DFT results

ordered Sc$_{0.5}$Al$_{0.5}$N [P3m1, no. 156] by optB88-vdW => computed bandgap energy 3.15 eV
tiemannite (HgSe) by DFT-PBEsol => V/N 29.0 A^3/atom; vs observed: volume 28.15 Å³/atom (diffraction)
ScAl$_3$O$_6$ [Cm, no. 8] by DFT-r2SCAN => hole effective mass (harmonic mean over directions) 3.698 mₑ
TiGeSiO$_6$ [P2, no. 3], -2% uniaxial strain along [010] by DFT-r2SCAN => cell length a 5.318 angstrom, cell parameter along the b axis 5.812 angstrom, length of lattice vector c 5.467 angstrom, density 2.721 g cm⁻³, average nearest-neighbor distance ⟨d$_{NN}$⟩ 1.675 angstrom, shortest Si–neighbor distance in the first coordination shell 1.612 angstrom